Simulation summary

When Sr₂TmTaO₆ (No. 14) is calculated with DFT-HSE06 (remark: 4f levels left out), the computed band gap is 5.5 eV.
We ran DFT-r2SCAN on CdInPS (No. 31) and found that its computed band gap is 1.1 eV.
When chalcopyrite-ordered GaSb₀.₅As₀.₅ (start: r²SCAN) is calculated with GW (G₀W₀@r²SCAN), the computed band gap is 1.2 eV. As measured, GaSb0.5As0.5 (alloy, F-43m) has a band gap of 0.81 eV.
When ZnInAlTe₄ (No. 10) is calculated with DFT-HSE06, the computed band gap is 1.1 eV.
We ran DD-r²SCANH on calcium magnesium nitride (No. 164) and found that its computed band gap is 4.0 eV. In the lab, CaMg2N2 (P-3m1) shows a band gap of 3.25 eV (powder, optical reflectance).
When Cr₂MoO₆ (No. 136) is calculated with r²SCAN+U, the computed band gap is 1.1 eV.
When Y₄BiTe₃ (No. 139) is calculated with r²SCAN+D4, the computed band gap is 0.0 eV.
We ran an optimally tuned hybrid on olivine-type Mg₂SiS₄ and found that its computed band gap is 4.9 eV.
When Cu3In2GaSe6 (C2) is calculated with DFT-HSE06, the computed band gap is 0.9 eV.
We ran r²SCAN+rVV10 on Mg₂HgZnTe₄ (No. 121) and found that its computed band gap is 1.5 eV.
We ran DFT-HSE06 on ordered CaTe₀.₇₅Se₀.₂₅ (No. 115) and found that its computed band gap is 3.2 eV.
When YSc₂N₃ (No. 164) is calculated with DFT-HSE06, the computed band gap is 0.9 eV.